Simulation summary

When MgBeZn4Te6 in P3m1 is calculated with DFT-PBEsol, the elastic Debye temperature is 224.2 K.

We ran DFT-PBEsol on InBi in F-43m (remark: doubtful) and found that its energy relative to the P4/nmm structure is 68.98 meV/atom.

When Al3GaO4 in P1 (+2.4% uniaxial strain along [001]) is calculated with evGW@r²SCAN, the computed smallest direct gap is 5.139 eV.

We ran BLYP on NbTa$_2$Mo in F$\bar{4}$3m (same cell size and shape as NbW$_2$Mo) and found that its density of states within about 0.2 eV of the Fermi level is 1.071 states/eV per atom.

We ran DFT-r2SCAN on Ca$_2$LaTaO$_6$ in C2/m and found that its volume is 14.3 Å³/atom.

When RbSeO$_4$ in P$\bar{1}$ (same cell size and shape as KSeO$_4$) is calculated with DFT-PBEsol, the mean distance to the nearest neighbour is 1.777 Å and the mean distance from the Rb site to its 6 nearest neighbours is 2.789 Å.

When CdAc2O4 in I4/mmm (on the lattice of MgAc2O4) is calculated with DFT-r2SCAN, the mean distance to the nearest neighbour is 2.189 Å and the mean distance from the Cd site to its 4 nearest neighbours is 1.977 Å.

We ran SCAN on NaGaGeS$_4$ in I$\bar{4}$ and found that its hole mass (harmonic mean over directions) is 0.899 m_e.

When Ti$_2$CuAg$_3$ in P$\bar{6}$m2 is calculated with PET-OMAD-S (machine-learned potential), the bulk modulus is 132 GPa.

We ran DFT-HSE06 on BaRhZn$_2$ in R3m (same cell size and shape as BaRhCu$_2$) and found that its computed band gap is 0.00 eV.

When NbN in I4$_1$md (+2.4% biaxial strain parallel to (001)) is calculated with DFT (LDA), the computed smallest direct gap is 0.427 eV.

We ran DFT-r2SCAN on Nb$_4$AuSiC$_2$ in P$\bar{6}$m2 and found that its phonon-limited resistivity at 300 K is 57.9 μΩ cm.

We ran DFT (LDA) on ZrO$_2$ in Pbca and found that its computed band gap is 3.71 eV. Experiment gives ZrO2 (phase not stated) a band gap of 5.8 eV (indirect).

When ordered Mg$_{0.5}$Zn$_{0.5}$O in P$\bar{3}$m1 (under 10 GPa) is calculated with vdW-DF-cx, the computed band gap is 2.28 eV. As measured, Mg0.5Zn0.5O (alloy, P63mc) has a band gap of 4.5 eV (film).

We ran evGW@r²SCAN on Sc$_2$Bi$_3$Sb$_3$S$_{12}$ in R3 and found that its computed band gap is 3.01 eV.

We ran DFT-r2SCAN on ordered Sc$_{0.4}$In$_{0.4}$Al$_{0.2}$N in R3m and found that its lattice constant a is 3.180 Å, its lattice constant c is 38.59 Å, its density is 6.140 g/cm³ and its mean distance to the nearest neighbour is 2.216 Å.